First-principles data

With DFT-LDA, we obtain for Mg2NiO3 (P-3m1) (remark: doubtful: it includes the strain energy of another functional's geometry) a formation energy of -2.3 eV per atom. Calculations on C6H8B2Te4 (P-1) (at 0.5 GPa) with rVV10 yield a volume of 16 Å³ per atom. Calculations on C₂H₆Cl₂SO (P2₁) (external pressure of 2 GPa) with r²SCAN+D3(BJ) yield a volume of 11 Å³ per atom. Calculations on Ba₂Ti₂SnO₈ (C2/m) with SevenNet-0 (machine-learned potential) yield a formation energy of -2.8 eV per atom. With SOGGA, we obtain for Pb₂GeMgTe₄ (Cmmm) (external pressure of 2 GPa) a volume of 28 Å³ per atom. Calculations on TiAu2Ag6 (P-1) (on the lattice of MnAu2Ag6) with DFT (PBEsol) yield a mean distance to the nearest neighbour of 2.806 Å and a mean distance from the Ti site to its 12 nearest neighbours of 2.838 Å. Calculations on chalcopyrite AgAlSe₂ with hybrid DFT (HSE06) yield a volume of 25 Å³ per atom. In experiments on AgAlSe2 (I-42d), the volume is 23.83 Å³/atom (diffraction). Calculations on Hf₅WZn₂ (I4/mmm) with DFT (r2SCAN) (remark: doubtful: the cell is unstable against strain in DFT) yield an elastic constant C11 of 193.8 GPa, an elastic constant C12 of 91.51 GPa, an elastic constant C13 of 113.0 GPa, an elastic constant C33 of 135.8 GPa and an elastic constant C44 of 88.09 GPa. Calculations on Nb₃MoRu₂ (P4/mmm) with DFT (PBEsol) yield a volume of 16 Å³ per atom. Calculations on Rb₃VTe₄ (I4̄3m) (in the K₃VTe₄ lattice) with hybrid DFT (HSE06) yield a mean distance to the nearest neighbour of 2.859 Å and a mean distance from the Rb site to its 4 nearest neighbours of 3.479 Å. With DFT (PBEsol), we obtain for alpha-GeTe (R3m) (strained +3% in shear between [11̄00] and [112̄0]) an energy relative to the unstrained cell of 3.197 meV/atom and a shear stress of 1.300 GPa. With hybrid DFT (HSE06), we obtain for GdPd₂P₂ (I4/mmm) (remark: doubtful: it includes the strain energy of another functional's geometry) a formation energy of -1.1 eV per atom. Calculations on ordered W₀.₅Mo₀.₅S₁.₂₅Te₀.₇₅ (P3m1) (under uniaxial strain of -0.8% in the [112̄0] direction) with PET-OMat-S+D3(BJ) (machine-learned potential) yield a volume of 20 Å³ per atom. Calculations on C6H8Al2O4 (P-1) (at 6 GPa) with LC-ωPBE yield a calculated smallest direct gap of 9.433 eV. With DFT (PBEsol), we obtain for Fe6GaAl (P4/mmm) a lowest optical phonon at the zone centre (negative if imaginary) of 161.6 cm⁻¹. With SevenNet-l3i5 (machine-learned potential), we obtain for VPtGe (P21/m) (remark: doubtful: it relaxed to a cell whose proportions differ from the given one's by over 8%) a formation energy of -0.5 eV per atom. Calculations on ordered Ga₀.₇₅Al₀.₂₅As (Cm) with DFT (PBEsol) yield an electron effective mass of 0.05 electron masses. Calculations on La₂PdCuO₆ (R3̄) (under biaxial strain of +3% in the (0001) plane, other dimensions fixed) with DFT (r2SCAN) yield a mean distance to the nearest neighbour of 2.138 Å, a shortest distance from Cu to its first shell of neighbours of 2.063 Å and a longest distance from Cu to its first shell of neighbours of 2.063 Å. Calculations on CoCuBi (F-43m) with optPBE-vdW (remark: doubtful: the cell is unstable against strain in DFT) yield an elastic constant C11 of 56.00 GPa, an elastic constant C12 of 72.59 GPa and an elastic constant C44 of -3.60 GPa. With PET-OMat-S (machine-learned potential), we obtain for Sc₃CoIn₃Ge₂ (P6̄2m) a formation energy of -0.5 eV per atom. Calculations on Be2Hg2Se3Te (Cm) with PET-OMat-S (machine-learned potential) yield a formation energy of -0.3 eV per atom. Calculations on C2H5N7O4 (P21/c) with HSE06+D3(BJ) yield a lowest optical phonon at the zone centre (negative if imaginary) of 40.40 cm⁻¹. With r²SCAN+rVV10, we obtain for In₈Al₂P₈BiSb (Pm) (remark: doubtful: it includes the strain energy of another functional's geometry) a formation energy of -0.3 eV per atom. Calculations on Ag3Mn3VTe8 (R-3m) with DFT (PBEsol) yield a density of 7.206 g/cm³, a mean distance to the nearest neighbour of 2.764 Å, a lattice constant a of 7.714 Å, a lattice constant c of 20.93 Å and a mean distance from the Te site to its first shell of neighbours of 2.816 Å. With GW (G₀W₀@r²SCAN), we obtain for ordered MoS₀.₅Se₀.₅Te (P3m1) a calculated band gap of 0.5 eV. With DFT (PBEsol), we obtain for thoreaulite (Ta₂SnO₆) (-1.5% isotropic strain within the (010) plane) a calculated band gap of 2.1 eV. With hybrid DFT (HSE06), we obtain for Mg₆SnSiNF (F4̄3m) (-2.4% [111] uniaxial strain, lateral dimensions fixed) an energy relative to the unstrained cell of 4.170 meV/atom and a uniaxial stress, positive in tension of -3.521 GPa. Calculations on LaAsO₄ (I4₁/amd) (-3% isotropic strain within the (001) plane) with hybrid DFT (HSE06) yield a strain normal to the (001) plane of 2.280 %. With r²SCAN+rVV10, we obtain for V₃HfSSe₇ (Cm) a density of states within about 0.4 eV of the Fermi level of 0.450 states/eV per atom, a spin polarisation near the Fermi level of 74.00 % and a largest spin moment on one atom of 1.423 μB. With TM, we obtain for MnPd2Zn (Fm-3m) a magnetic moment of 1.1 μB per atom. Calculations on NaLiGeTeO₆ (R3) (+2% isotropic strain within the (0001) plane) with hybrid DFT (HSE06) yield an electron effective mass of 0.46 electron masses. With PET-OMat-S (machine-learned potential), we obtain for NbAu₂Co (P4/mmm) (in the NbIr₂Co lattice) a bulk modulus of 315 GPa.